{"compound": "B1 potassium bromide", "method": "MS2", "bulk modulus [GPa]": 16, "experiment": "bulk modulus = 14.8 GPa (NaCl structure, 298 K, adiabatic)"}
{"compound": "lutetium nickel borocarbide", "space_group": "I4/mmm", "method": "r2SCAN+D4", "elastic constant C33 [GPa]": 342, "elastic constant C44 [GPa]": 62.9, "elastic constant C66 [GPa]": 161, "experiment": "C33 = 306.8 GPa (77 K, ultrasonic phase method), C44 = 59.7 GPa (77 K, ultrasonic phase method), C66 = 157.1 GPa (77 K, ultrasonic phase method)"}